r2SCAN meta-GGA gives GeLa4Se3 in I4/mmm an atomic volume of 29.2 Å³/atom.
r2SCAN+rVV10 predicts that Ni (spin polarisation off) has a mass per unit volume of 9.48 g cm⁻³, a crystal binding energy relative to isolated atoms of 4.79 eV atom⁻¹ and a DOS at E_F of 3.385 per eV per atom. In the lab, Ni (cubic, Fm-3m) shows a density of 8.9 g/cm³ (293 K). In the lab, Ni (fcc, Fm-3m) shows a cohesive energy of 102.8 kcal/mol (heat of sublimation).
r2SCAN meta-GGA gives the (120) surface of Lu2ZrO5 in P-1 an ionization potential (IP) of 6.11 eV.
HSE06 hybrid DFT predicts that Mo2O6Ta in P42/mnm has a net magnetization of 0.00 μB per atom.
r2SCAN meta-GGA gives sulvanite-type Cu3S4Ta in P-43m an atomic volume of 20.7 Å³/atom.
G0W0 from r2SCAN, with spin-orbit coupling where it matters, averaged at 300 K, over all directions predicts that BaGe4O9 in P321 (start: r²SCAN, carriers: electrons) has an average electron effective mass (G0W0) of 0.36 m_0.
phonons at Γ and the response to a field (r2SCAN+rVV10) predicts that Ag2MgSiSe4 in I-4 has a static dielectric constant used in AMSET of 8.5 and a ħω_po of 25 meV.
r2SCANh gives byströmite (MgO6Sb2) an atomic volume of 11.1 Å³/atom. In experiments on MgO6Sb2 (P42/mnm), the volume is 10.97 Å³/atom (diffraction).
r2SCAN meta-GGA predicts that SrZnSb2 in Pnma has a mass per unit volume of 5.84 g cm⁻³, a ΔE vs. competing phases of -6 meV atom⁻¹, a crystal binding energy relative to isolated atoms of 2.78 eV atom⁻¹ and a DOS at E_F of 0.05 per eV per atom.
r2SCAN meta-GGA gives HfRh2Sc in Fm-3m a r.m.s. velocity on the Fermi surface of 5.40 10⁵ m/s, an unscreened plasma frequency along a of 5.86 eV, an unscreened plasma frequency along b of 5.86 eV and a c-axis plasma frequency of 5.86 eV.
HSEsol predicts that chalcopyrite AlCuS2 in I-42d has a computed band gap of 3.07 eV. In experiments on it, the band gap is 3.4 eV.
r2SCAN meta-GGA gives the (100) surface plane of Heusler Co2FeSn in Fm-3m a work function of 4.34 eV.